crystal, space group, case, theory, remark, result, experimental value
Ni3SO6, No. 146, -, DFT-PBE, not the ground state, E_form -0.63 eV/atom, -
AlPN2, No. 12, -, rev-vdW-DF2, -, electron effective mass 0.59 m0, -
alpha-zirconium, No. 194, +1% biaxial strain in the (10-10) plane, EAM (force field), without LO-TO splitting, ω_max(Γ) 181 cm-1, -
Sn2C3Si3, No. 8, +0.75% uniaxial strain along [001], DFT (r2SCAN), -, atomic volume 15.4 Å³/atom, -
Fe3Pt2Ni3, No. 99, -, DFT (r2SCAN), -, computed E_g 0.00 eV, -
AlN (aluminum nitride), -, at 3 GPa, DFT (r2SCAN), -, atomic volume 10.3 Å³/atom, AlN (P63mc) at ambient pressure: volume = 10.43 Å³/atom (diffraction)
HfWO5, Pm, -, DFT-PBEsol, -, atomic volume 12.8 Å³/atom, -
Sc3V3N8, P-6, -, DFT (r2SCAN), -, atomic volume 14.4 Å³/atom, -
RuMnCoSi, No. 216, -, DFT-PBEsol, -, lowest Γ-point phonon frequency excluding acoustic modes (imaginary reported as negative) 228.2 cm-1, -
h-BN, P63/mmc, +0.8% uniaxial strain along [1-100], rev-vdW-DF2, -, cell parameter a 2.524 Å; lattice constant c 6.551 Å; mass per unit volume 2.292 g/cm3; ⟨d_NN⟩ 1.452 Å; d_min(B–first shell) 1.452 Å; longest B–X distance (X = first-shell neighbor) 1.458 Å, "unstrained BN (hexagonal B12, P63/mmc): a = 2.52, c = 6.7 Å; unstrained BN (layered, graphite-like, P63/mmc): density = 2.25 g/cm³"
RhPt, No. 166, -, LAK, -, computed E_g 0.00 eV, -
Ga5P2As2Sb, No. 119, -, DFT-PBE, -, computed smallest direct gap 0.153 eV, -
Co4NiIrCu2, No. 10, -, DFT (LDA), -, E_form 0.16 eV/atom, -
SnSi4C5, No. 160, +0.75% shear strain between [1-100] and [0001], GFN1-xTB (tight binding), -, computed smallest direct gap 2.573 eV, -
Ge2Sn3SiN8, No. 6, -1.5% biaxial strain in the (100) plane, DFT-PBE, -, E(ε) − E(0) 4.847 meV per atom; average in-plane stress (σ_xx + σ_yy)/2 (tensile > 0) -3.467 GPa, -
SbInSe2Te, No. 160, -, DFT (LDA), -, atomic volume 26.8 Å³/atom, -
GeZrN2, P4/mmm, -, DFT-PBEsol, -, θ_D^el 511.8 K, -
HfCo3P2, No. 191, -, DFT-PBE, -, E_form -0.69 eV/atom, -
ZrSiSe, P4/nmm, on the lattice of ZrSiS, MACE-MPA-0 (machine-learned potential), -, modulus of rigidity (Hill average) 117.4 GPa; Young's modulus E in the Hill approximation 296.8 GPa; stiffness matrix element C11 352.6 GPa; stiffness matrix element C12 162.8 GPa; stiffness matrix element C13 133.6 GPa; stiffness matrix element C33 327.5 GPa, -
In5N2As3, C2, -1.5% biaxial strain in the (001) plane, PET-MAD-S 1.6 (machine-learned potential), -, atomic volume 22.0 Å³/atom, -
AlB2-type tantalum diboride, -, -, MACE-MPA-0 (machine-learned potential), without LO-TO splitting, ω_max(Γ) 740 cm-1, -
BaPbNb2O6, P4/mmm, -, DFT (r2SCAN), -, E_form -2.64 eV/atom, -
PtPdSi, No. 216, "+3% uniaxial strain along [001], other dimensions held", PET-MAD-S 1.6 (machine-learned potential), -, E(ε) − E(0) 8.849 meV per atom; tension-positive uniaxial stress 5.757 GPa, -
Cs2ZnBr4 (cesium tetrabromozincate), No. 62, +1.5% uniaxial strain along [010], DFT-PBE, -, direction-averaged hole mass m_h (harmonic mean) 1.292 m0; E(ε) − E(0) 0.286 meV per atom; tension-positive uniaxial stress 0.179 GPa, -
Ge2ZrHfO6, No. 123, -, DFT-PBE, without LO-TO splitting, ω_max(Γ) 838 cm-1, -
TiTaNbN3, No. 107, -, DFT-PBEsol, -, atomic volume 10.1 Å³/atom, -
Ga4AlP5, No. 8, -, DFT-PBEsol, -, direction-averaged hole mass m_h (harmonic mean) 0.215 m0, -
SnHfO4, No. 216, -, r²SCAN+D3(BJ)-ATM, without LO-TO splitting, ω_max(Γ) 978 cm-1, -
FeCo2Ni, No. 156, -, MACE-MPA-0 (machine-learned potential), -, modulus of rigidity (Hill average) 66.67 GPa; Young's modulus E in the Hill approximation 177.5 GPa; stiffness matrix element C11 273.8 GPa; stiffness matrix element C12 144.5 GPa; stiffness matrix element C13 97.61 GPa; stiffness matrix element C33 349.4 GPa, -
Zr3HfO8, P4/mmm, at 4.5 GPa, PET-MAD-S 1.6 (machine-learned potential), -, atomic volume 10.7 Å³/atom, -
TiNbO4, R-3m, -, DFT-PBEsol, -, E_form -2.73 eV/atom, -
WMo, No. 67, -1.6% biaxial strain in the (001) plane, DFT (r2SCAN), doubtful, E(ε) − E(0) 12.85 meV per atom, -